Task: estimate the HSE06+D3(BJ) result for ScBr2I in #12 (pressure: 2 GPa) (remark: without LO-TO splitting).
Answer: highest-frequency Γ mode without LO–TO splitting 290 cm⁻¹

Task: estimate the r2SCAN result for ordered Ta0.5Nb0.5V2 in #216 (remark: without LO-TO splitting).
Answer: highest-frequency Γ mode without LO–TO splitting 349 cm⁻¹

Q: What does r2SCAN give for RaNiBr6 in #166 (remark: without LO-TO splitting)?
A: The highest-frequency Γ mode without LO–TO splitting is 261 cm⁻¹.

Task: estimate the MACE-MPA-0 (machine-learned potential) result for CdS in #160 (ε_biax = +2.25% in the (0001) plane, all other strains zero) (remark: without LO-TO splitting).
Answer: highest-frequency Γ mode without LO–TO splitting 259 cm⁻¹
Measurements on CdS (F-43m) find a highest zone-centre phonon of 246 cm⁻¹ (film, 4.1 nm, 100 K, in situ resonant Raman).

Task: estimate the HSE06 result for ZnIn2Se4 in #111 (ε_biax = +2% in the (001) plane, all other strains zero) (remark: without LO-TO splitting).
Answer: highest-frequency Γ mode without LO–TO splitting 206 cm⁻¹

Q: What does r2SCAN give for Au2Sn in #139 (remark: without LO-TO splitting)?
A: The highest-frequency Γ mode without LO–TO splitting is 139 cm⁻¹.

Task: estimate the HSE06 result for Ir2PtCuAl2 in #5 (remark: without LO-TO splitting).
Answer: highest-frequency Γ mode without LO–TO splitting 336 cm⁻¹

Task: estimate the rVV10 result for AuSbS2 in Pnma (remark: without LO-TO splitting).
Answer: highest-frequency Γ mode without LO–TO splitting 299 cm⁻¹

Q: What does PBEsol give for CoRhF6 in R-3 (remark: without LO-TO splitting)?
A: The highest-frequency Γ mode without LO–TO splitting is 545 cm⁻¹.

Q: What does r2SCAN give for TiCo2Al2 in #139 (pressure: 2 GPa) (remark: doubtful; without LO-TO splitting)?
A: The highest-frequency Γ mode without LO–TO splitting is 351 cm⁻¹.

Q: What does PET-OMat-S (machine-learned potential) give for stannite Cu2HgSiTe4 in I-42m (remark: without LO-TO splitting)?
A: The highest-frequency Γ mode without LO–TO splitting is 334 cm⁻¹.

Task: estimate the r2SCAN result for HfNbCr4 in #216 ((110) biaxial strain, ε = -1.5%) (remark: without LO-TO splitting).
Answer: highest-frequency Γ mode without LO–TO splitting 400 cm⁻¹

Q: What does r2SCAN give for orthorhombic MgGeN2 (remark: without LO-TO splitting)?
A: The highest-frequency Γ mode without LO–TO splitting is 794 cm⁻¹.

Task: estimate the PET-OMat-S (machine-learned potential) result for Y4N2S2Se in C2/m (remark: without LO-TO splitting).
Answer: highest-frequency Γ mode without LO–TO splitting 634 cm⁻¹

Q: What does PET-OMat-S (machine-learned potential) give for Ir2CuAl in #225 (remark: without LO-TO splitting)?
A: The highest-frequency Γ mode without LO–TO splitting is 309 cm⁻¹.

Task: estimate the HSE06 result for AgGaTe2 in I-42d (+3% biaxial strain in the (110) plane, other dimensions held) (remark: without LO-TO splitting).
Answer: highest-frequency Γ mode without LO–TO splitting 191 cm⁻¹

Q: What does PBEsol give for PdPtNi2GeSi in #99 (uniaxial [110] strain of -2.4%, laterally clamped) (remark: without LO-TO splitting)?
A: The highest-frequency Γ mode without LO–TO splitting is 428 cm⁻¹.

Task: estimate the HSE06 result for Rb2NaKH4 in #65 (remark: without LO-TO splitting).
Answer: highest-frequency Γ mode without LO–TO splitting 841 cm⁻¹

Task: estimate the PET-OMat-S (machine-learned potential) result for L12 FePd3 (remark: without LO-TO splitting).
Answer: highest-frequency Γ mode without LO–TO splitting 207 cm⁻¹

Task: estimate the HSE06 result for AuBiS2 in #166 ((0001) biaxial strain, ε = +1.5%) (remark: without LO-TO splitting).
Answer: highest-frequency Γ mode without LO–TO splitting 386 cm⁻¹

Task: estimate the HSEsol result for BaAlSiN3 in #4 (remark: without LO-TO splitting).
Answer: highest-frequency Γ mode without LO–TO splitting 969 cm⁻¹

Q: What does HSE06 give for FeGa in Pm-3m (on the lattice of FeAl) (remark: without LO-TO splitting)?
A: The highest-frequency Γ mode without LO–TO splitting is 262 cm⁻¹.

Q: What does rVV10 give for InGa5Se5S in #8 (pressure: 4 GPa) (remark: without LO-TO splitting)?
A: The highest-frequency Γ mode without LO–TO splitting is 323 cm⁻¹.

Q: What does r²SCAN+D3(BJ) give for PdNiTe4 in #10 (remark: without LO-TO splitting)?
A: The highest-frequency Γ mode without LO–TO splitting is 220 cm⁻¹.